Simulation summary

crystal & space group & case & observed & method & remark & result \\
\hline
monoclinic InAl$_2$B$_2$As$_5$ & Cm & - & - & HISS & - & computed smallest direct gap 1.085 eV; hole effective mass m$_h$* harmonically averaged over directions 0.348 mₑ \\
rhombohedral Cd$_3$Zn$_2$S$_2$Te$_3$ & R3m & (11$\bar{2}$0) surface, 8.5 Å film & - & HSE & - & computed smallest direct gap 2.353 eV \\
monoclinic CoSeBr & C2/m & - & - & HISS & - & computed smallest direct gap 2.359 eV \\
ScOCl & Pmmn & - & - & HISS & - & computed smallest direct gap 6.850 eV \\
orthorhombic SrZnO$_2$ & Pnma & (0 1 0) surface, 6.6 Å film & SrZnO2 (Pnma): band gap 3.95 eV (nanostructure, optical absorption edge) & GGA-PBEsol & - & computed smallest direct gap 1.784 eV \\
Pb2CdSe2Te & P-3m1 & - & - & HSE & - & computed smallest direct gap 1.283 eV \\
PbTe & - & (11-20) film, about 11 Å thick, with Hg for the outermost Pb & - & r²SCAN & - & computed smallest direct gap 0.867 eV \\
orthorhombic GaB$_2$As$_2$Sb & Imm2 & (1 0 0) surface, 5.3 Å film & - & HSE & doubtful & computed smallest direct gap 0.623 eV \\
tetragonal Ga$_2$AlNP$_2$ & I$\bar{4}$m2 & (1 0 0) surface, 5.5 Å film & - & r²SCAN & - & computed smallest direct gap 0.849 eV \\
monoclinic BeZnS$_2$ & Cm & (11$\bar{2}$0) surface, 7.2 Å film & - & HSE & - & computed smallest direct gap 4.439 eV \\
KAgF6 & R-3m & (11-20) surface, 3.8 Å film & - & HSE & - & computed smallest direct gap 3.825 eV \\
CaCu2GeSe4 & I-42m & (100) surface, 6.1 Å film & - & HSE & - & computed smallest direct gap 1.907 eV \\
Cs3K2AuAs2 & R-3m & (11-20) surface, 6.0 Å film & - & HSE & doubtful: the result may have an error that comes from the set-up or the analysis & computed smallest direct gap 0.304 eV \\
orthorhombic Rb$_2$PdSSe & Imm2 & (1 0 0) surface, 7.4 Å film & - & mBEEF & - & computed smallest direct gap 0.848 eV \\
BeHg3Te4 & I-42m & (100) surface, 9.4 Å film & - & HSE & - & computed smallest direct gap 1.432 eV \\
β-NaFeO2-type CdGeN$_2$ & - & (0 1 0) surface, 10.3 Å film & - & HSE & - & computed smallest direct gap 2.286 eV \\